- intermetallic Co2Ni3Al3 (space group Amm2): BEEF-vdW net magnetization 0.16 μB per atom
- Fe3Si (space group Fm-3m): GGA-PBEsol net magnetization 1.18 μB per atom [experimental value: saturation moment per atom = 1.2 μB (saturation magnetization)]
- Fe2RhCo2NiGa2 (space group P-4m2): HISS net magnetization 1.38 μB per atom
- HfZrVTe6 (hafnium zirconium vanadium telluride) (space group R3): r2SCAN+D3(BJ) net magnetization 0.19 μB per atom
- PuGe (plutonium germanide) (space group Pnma): rVV10 net magnetization 2.91 μB per atom
- CsFe2P2 (cesium iron phosphide) (space group I4/mmm), lattice fixed to that of CsFe2As2: GGA-PBEsol (remark: doubtful) net magnetization 0.08 μB per atom
- USbBi (space group P4/nmm), +2.4% biaxial strain in the (001) plane: r²SCAN net magnetization 0.00 μB per atom
- SrCuMnGe2 (space group I-4m2), +3% uniaxial strain along [001]: DFT-LDA net magnetization 0.53 μB per atom
- LaIrSbO6 (space group P312), under biaxial strain of -4.5% in the (0001) plane: SCAN net magnetization 0.11 μB per atom
- CuAgIrBr6 (copper silver iridium bromide) (space group R3): optB88-vdW (remark: doubtful: the smearing may have much effect on the result) net magnetization 0.10 μB per atom
- intermetallic CoAg8 (space group I4/mmm): BEEF-vdW net magnetization 0.20 μB per atom
- AgCoRhF6 (silver cobalt rhodium fluoride) (space group P312): PBEsol+U net magnetization 0.33 μB per atom
- FeCo2PtN (iron cobalt platinum nitride) (space group P4/mmm), at 12 gigapascals: r²SCAN net magnetization 1.29 μB per atom
- intermetallic Ti4MoCu3 (space group P4/mmm): r²SCAN net magnetization 0.29 μB per atom
- PtNi3O6 (platinum nickel oxide) (space group R3): PBEsol+SOC (remark: not the ground state) net magnetization 0.38 μB per atom
- NiCo3B2 (space group Fmm2): r²SCAN net magnetization 0.70 μB per atom